| Formula | Space group | System | Method | Remark | Result | observed |
|---|---|---|---|---|---|---|
| Sc₂CF₂ MXene | P-3m1 | fixed In₂CF₂ cell | DFT-HSE06 | - | theoretical energy gap 2.21 eV | - |
| Ti3Cu4 | I4/mmm | +1% biaxial strain in the (001) plane | DFT-HSE06 | - | magnetic moment 0.08 μ_B/atom | - |
| In₂Ge₂ScGaS₆ | C2 | - | DFT-PBEsol | without LO-TO splitting | maximum zone-center phonon frequency (no LO-TO splitting) 273 1/cm | - |
| fluorite CdF₂ | Fm-3m | - | TM | doubtful: it includes the strain energy of another functional's geometry | heat of formation -2.32 eV atom⁻¹ | formation enthalpy -700 kJ/mol (298 K, thermochemical tables) |
| AlY₃N | Pm-3m | - | r2SCAN+rVV10 | - | DOS within ~0.2 eV of EF 0.394 states/eV per atom | - |
| PtV₂ | Fmmm | - | PET-MAD-S 1.6 (machine-learned potential) | - | volume per atom 13.9 Å³/atom | - |
| PdSrO₃ | C2/m | fixed BaPdO₃ cell | DFT-PBEsol | without LO-TO splitting | maximum zone-center phonon frequency (no LO-TO splitting) 583 1/cm | - |
| AgSrSb | P-6m2 | - | TM | - | heat of formation -0.68 eV atom⁻¹ | - |
| CdYNS | R-3m | fixed YZnNS cell | DFT (LDA) | - | theoretical lowest direct band-gap energy E_dir 0.475 eV | - |
| ZnHgCd₂S₄ | Pmm2 | - | optB88-vdW | doubtful: it includes the strain energy of another functional's geometry | heat of formation -0.64 eV atom⁻¹ | - |
| SnZnF₆ | P312 | - | vdW-DF2 | - | theoretical lowest direct band-gap energy E_dir 3.548 eV | - |
| B₆P₂AsSb₃ | P3m1 | (10-10)-plane biaxial strain: -0.8% | DFT-HSE06 | - | theoretical lowest direct band-gap energy E_dir 1.101 eV; strain energy 2.119 meV/atom; half-trace of the in-plane stress tensor (compression negative) -2.806 GPa | - |
| RbK3Na2P2 | P3m1 | on the lattice of RbK3Na2As2 | DFT-PBEsol | - | lowest Γ-point phonon frequency excluding acoustic modes (imaginary reported as negative) 58.01 1/cm | - |
| V2PtGa | P4/mmm | - | WC | - | theoretical energy gap 0.00 eV | - |
| SnTiS₄ | P-3m1 | (0001)-plane biaxial strain: +0.75% | MACE-MPA-0+D3(BJ) (machine-learned potential) | - | volume per atom 20.5 Å³/atom | - |
| ordered Cd₀.₆Hg₀.₄Se | R3m | - | DFT-PBEsol | - | heat of formation -0.42 eV atom⁻¹ | - |